First-principles data

With GFN1-xTB (tight binding), we obtain for TaSi$_{3}$Ge$_{4}$ in P$\bar{4}$3m, cubic an electronic DOS in a window of about ±0.2 eV centered on the Fermi energy of 0.720 states/eV per atom, a Hill-averaged shear modulus G$_{H}$ of 18.84 GPa, a VRH Young's modulus of 52.32 GPa, a stiffness matrix element C11 of 96.17 GPa, a stiffness matrix element C12 of 68.83 GPa and a stiffness matrix element C44 of 23.36 GPa.
With LDA (VWN), we obtain for Ag$_{2}$CuSn in P2$_{1}$/m, monoclinic an electronic DOS in a window of about ±0.2 eV centered on the Fermi energy of 0.250 states/eV per atom.
Calculations on ordered VGe$_{0.25}$Sn$_{0.75}$ in Cm, monoclinic with r2SCAN+rVV10 yield an electronic DOS in a window of about ±0.2 eV centered on the Fermi energy of 0.839 states/eV per atom.
Calculations on Sn$_{2}$ZnSe$_{3}$ in I4/mmm, tetragonal (using the Pb$_{2}$ZnSe$_{3}$ cell parameters) with rev-vdW-DF2 (remark: doubtful) yield an electronic DOS in a window of about ±0.2 eV centered on the Fermi energy of 0.081 states/eV per atom.
With DFT (LDA), we obtain for MnCo$_{7}$ in P4/mmm, tetragonal an electronic DOS in a window of about ±0.2 eV centered on the Fermi energy of 1.476 states/eV per atom, a spin polarization around the Fermi energy of -64.75 % and a largest single-site spin moment (m$_{max}$) of 2.751 μB.
Calculations on Ni3Cu3Sn2 in Pm with LAK yield an electronic DOS in a window of about ±0.2 eV centered on the Fermi energy of 0.484 states/eV per atom.
Calculations on GeGa$_{2}$Te$_{4}$ in I$\bar{4}$m2, tetragonal with DFT-PBEsol yield an electronic DOS in a window of about ±0.2 eV centered on the Fermi energy of 0.530 states/eV per atom.
With optB86b-vdW, we obtain for ordered Ba$_{0.5}$Ca$_{0.5}$NbO$_{3}$ in P4/mmm, tetragonal (using the SrCaNb$_{2}$O$_{6}$ cell parameters) (remark: doubtful) an electronic DOS in a window of about ±0.2 eV centered on the Fermi energy of 0.241 states/eV per atom.
Calculations on HfWGe2Si2 in C2 with rSCAN yield an electronic DOS in a window of about ±0.2 eV centered on the Fermi energy of 0.191 states/eV per atom.
Calculations on NaPdIn in F$\bar{4}$3m, cubic (P = 1.5 GPa) with DFT (LDA) yield an electronic DOS in a window of about ±0.2 eV centered on the Fermi energy of 0.363 states/eV per atom and an average Fermi velocity of 8.685 10⁵ m/s.
With DFT-r2SCAN, we obtain for RhPt2 in Immm an electronic DOS in a window of about ±0.2 eV centered on the Fermi energy of 1.888 states/eV per atom and an average Fermi velocity of 3.567 10⁵ m/s.
Calculations on TiMoCu2 in P4mm with DFT-r2SCAN yield an electronic DOS in a window of about ±0.2 eV centered on the Fermi energy of 1.025 states/eV per atom and an average Fermi velocity of 2.116 10⁵ m/s.
With PW91, we obtain for AuCuAl$_{4}$ in I422, tetragonal (+1% strain applied along the [001] axis) an electronic DOS in a window of about ±0.2 eV centered on the Fermi energy of 0.342 states/eV per atom.
Calculations on ZrTi2O in Cmmm (+3.6% shear strain between [001] and [100]) with TPSS yield an electronic DOS in a window of about ±0.2 eV centered on the Fermi energy of 0.721 states/eV per atom.
Calculations on monosilane in Cmcm, orthorhombic (using the GeH$_{4}$ cell parameters) with DFT-PBEsol yield an electronic DOS in a window of about ±0.2 eV centered on the Fermi energy of 0.145 states/eV per atom.
With DFT-PBE, we obtain for ordered PtGe$_{0.5}$Si$_{0.5}$ in P4/mmm, tetragonal an electronic DOS in a window of about ±0.2 eV centered on the Fermi energy of 0.497 states/eV per atom and an average Fermi velocity of 6.499 10⁵ m/s.
Calculations on B1 yttrium arsenide (uniaxial [001] strain of -2.25%, laterally clamped) with DFT-PBEsol yield an electronic DOS in a window of about ±0.2 eV centered on the Fermi energy of 0.118 states/eV per atom, a strain-induced change in total energy of 8.546 meV per atom and an applied uniaxial stress (σ > 0 for tension) of -5.190 GPa.
With WC, we obtain for MoFePtNi in P4mm, tetragonal an electronic DOS in a window of about ±0.2 eV centered on the Fermi energy of 0.842 states/eV per atom, an average Fermi velocity of 3.164 10⁵ m/s, a spin polarization around the Fermi energy of -31.96 % and a largest single-site spin moment (m$_{max}$) of 2.828 μB.
Calculations on rock-salt yttrium monoselenide (biaxially strained by -3% in the (001) plane) with r2SCAN+rVV10 yield an electronic DOS in a window of about ±0.2 eV centered on the Fermi energy of 0.447 states/eV per atom, an average Fermi velocity of 9.000 10⁵ m/s, a strain-induced change in total energy of 34.39 meV per atom and an avg. in-plane stress (+ = tension) of -8.477 GPa.
Calculations on vanadium diboride in P6/mmm, hexagonal (using the TaB$_{2}$ cell parameters) with DFT-PBEsol yield an electronic DOS in a window of about ±0.2 eV centered on the Fermi energy of 0.570 states/eV per atom, an average Fermi velocity of 3.855 10⁵ m/s, a Hill-averaged shear modulus G$_{H}$ of 150.8 GPa, a VRH Young's modulus of 337.1 GPa, a stiffness matrix element C11 of 458.3 GPa and a stiffness matrix element C12 of 43.78 GPa. As measured, unstrained VB2 (P6/mmm) has a Young's modulus of 510 GPa.
With revTPSS, we obtain for NbV$_{2}$In in Ama2, orthorhombic (biaxially strained by +1.5% in the (001) plane) an electronic DOS in a window of about ±0.2 eV centered on the Fermi energy of 1.389 states/eV per atom.
Calculations on a 2D slab of WTiSe$_{4}$ with vdW-DF-C09 yield an electronic DOS in a window of about ±0.2 eV centered on the Fermi energy of 0.520 states/eV per atom.
With DFT-PBEsol, we obtain for WVCN in Pm, monoclinic (using the WNbCN cell parameters) an electronic DOS in a window of about ±0.2 eV centered on the Fermi energy of 0.734 states/eV per atom.
With DFT-PBEsol, we obtain for Ta2CAl in R-3m an electronic DOS in a window of about ±0.2 eV centered on the Fermi energy of 0.647 states/eV per atom and an average Fermi velocity of 4.065 10⁵ m/s.
With DFT-r2SCAN, we obtain for Fe$_{2}$Pt$_{3}$Pd$_{3}$ in P$\bar{4}$m2, tetragonal an electronic DOS in a window of about ±0.2 eV centered on the Fermi energy of 0.666 states/eV per atom, a spin polarization around the Fermi energy of -42.25 % and a largest single-site spin moment (m$_{max}$) of 3.537 μB.
Calculations on NiCu in P-6m2 (-3% biaxial strain in the (0001) plane) with DFT (LDA) (remark: doubtful) yield an electronic DOS in a window of about ±0.2 eV centered on the Fermi energy of 1.161 states/eV per atom.
Calculations on In in Im-3m with rev-vdW-DF2 yield an electronic DOS in a window of about ±0.2 eV centered on the Fermi energy of 0.469 states/eV per atom, an average Fermi velocity of 14.35 10⁵ m/s, a stiffness matrix element C11 of 35.64 GPa, a stiffness matrix element C12 of 35.76 GPa and a stiffness matrix element C44 of 9.83 GPa.
Calculations on Cd$_{3}$STe$_{2}$ in P$\bar{3}$m1, trigonal with r2SCAN+D3(BJ) yield an electronic DOS in a window of about ±0.2 eV centered on the Fermi energy of 0.205 states/eV per atom.
Calculations on manganese dioxide in Pnnm, orthorhombic with DFT (LDA) yield an electronic DOS in a window of about ±0.2 eV centered on the Fermi energy of 0.357 states/eV per atom and a largest single-site spin moment (m$_{max}$) of 2.141 μB. Experimentally, MnO2 (P42/mnm) has an ordered moment of 2.34 μB (for Mn).
With DFT-PBE, we obtain for Sr2MnVO6 in P4/mmm an electronic DOS in a window of about ±0.2 eV centered on the Fermi energy of 0.207 states/eV per atom, a spin polarization around the Fermi energy of -26.48 % and a largest single-site spin moment (m$_{max}$) of 2.793 μB.
Calculations on rock-salt HgS in Fm-3m (at 4 GPa) with DFT-r2SCAN yield an electronic DOS in a window of about ±0.2 eV centered on the Fermi energy of 0.421 states/eV per atom and an average Fermi velocity of 5.466 10⁵ m/s.
With DFT-PBEsol, we obtain for CuGaS2 in R-3m (+1.5% biaxial strain in the (0001) plane) an electronic DOS in a window of about ±0.2 eV centered on the Fermi energy of 0.380 states/eV per atom, an average Fermi velocity of 4.349 10⁵ m/s, a strain-induced change in total energy of 3.619 meV per atom and an avg. in-plane stress (+ = tension) of 2.675 GPa.